Computed values

HSE06 run on AlAs₄GaIn₂ in #156, Ge_In (site 1 of 2), site fraction 1/8 finished: ΔE_sub = 1.31 eV
r2SCAN run on Nb₉Ta₇ in #221 finished: density of electronic states g(E) within roughly 0.4 eV on either side of the Fermi level = 1.368 states/eV per atom
HSE06 run on Cu₃Ga₄La in #123, V_Cu⁰ (5-fold site), 32-atom supercell finished: density of electronic states g(E) within roughly 0.4 eV on either side of the Fermi level = 0.362 states/eV per atom
r2SCAN+D3(BJ) run on P₂YZr in #166, (101̄0)-oriented surface, t_film = 8.8 Å finished: work function φ = 3.87 eV
PBEsol run on Ag₃Al₂Ga in #59 finished: formation enthalpy = -0.09 eV per atom
PBEsol run on Se₄Sn₅ in #14 (remark: without LO-TO splitting) finished: highest optical phonon frequency at Γ = 190 cm⁻¹
HISS run on In₄Mo₂Sc in #139 finished: C33 = 261.7 GPa, C44 = 51.67 GPa, ω_max(Γ) of the simulation cell = 227.5 cm⁻¹, Poisson's ratio (Voigt–Reuss–Hill average) = 0.286
N12 run on Pd₄Pt₅Rh in #123, (101)-oriented surface, t_film = 10.9 Å (remark: doubtful: it includes the strain energy of another functional's geometry) finished: surface formation energy = 1.97 J/m²
PBEsol run on O₃RbV in #57 finished: V/N = 17.0 Å^3/atom; vs measured: volume = 17.18 Å³/atom (diffraction)
r2SCAN run on marrite (AgAsPbS₃) finished: computed Eg^dir = 1.583 eV
r2SCAN run on K₄N₆O₁₂Ru in #148, V_K⁰ (site 1 of 2), 46-atom supercell finished: net magnetic moment of the simulation cell (spin only) = 1 μB, largest single-site spin moment (m_max) = 0.265 μB
PET-OMat-S (machine-learned potential) run on Al₂Cu₂Te₆Zn in #1 finished: formation enthalpy = -0.28 eV per atom
PBEsol run on InN₄ScY₂ in #12, Mg_In, site fraction 1/4 finished: ΔE_sub = -0.75 eV
LDA run on AuO₆Sc₃ in #2, (100)-oriented surface, t_film = 12.7 Å finished: computed Eg^dir = 2.052 eV
PET-MAD-S 1.6 (machine-learned potential) run on AlCuIrPt in #216, V_Ir⁰, 32-atom cell, chemical potentials of the pure elements finished: ΔEf = 0.24 eV
r2SCAN run on AlCu₄GaScTi in #123, Ge_Al, site fraction 1/4 finished: length of lattice vector a = 4.264 Å, c-axis lattice parameter = 6.105 Å, average distance from the dopant site to its 8 nearest neighbors = 2.609 Å, atomic volume change ΔΩ/Ω0 = -0.083 %
r2SCAN+rVV10 run on SrSiO3 in P-1, Lu substituting for Sr (site 3 of 3), 1 in 6 finished: ΔE_sub = 1.69 eV
MACE-MPA-0 (machine-learned potential) run on Ge₂Ta₃ in #127, V_Ge⁰, 30-atom simulation cell, Ge-rich chemical potentials finished: ΔEf = 1.75 eV
r2SCAN run on Ga₄La₃Y in #123, V_La⁰ (8-fold site), 32-atom cell, chemical potentials of the pure elements finished: ΔEf = 2.50 eV
LDA run on PtTe, (101) slab, thickness ≈ 14 Å, S substituted for the outermost Te (remark: doubtful: the gap is so narrow that the bands may be crossed or inverted) finished: computed band gap = 0.03 eV
AM05 run on Bi₂CsNa₅ in #156, Na_Bi⁰ (11-fold site), 32-atom cell, chemical potentials of the pure elements (remark: doubtful: it includes the strain energy of another functional's geometry) finished: ΔEf = 1.95 eV
HSE06 run on CdMgTe₅Zn₃ in #8 finished: computed band gap = 2.15 eV
r2SCAN+rVV10 run on CN₅Ta₅V in #156, Vac_Ta⁰ (site 2 of 5), 48-atom supercell finished: density of electronic states g(E) within roughly 0.4 eV on either side of the Fermi level = 0.268 states/eV per atom
HSE06 run on Ga₃Zn₇ in #2 (remark: doubtful: it includes the strain energy of another functional's geometry) finished: formation enthalpy = 0.05 eV per atom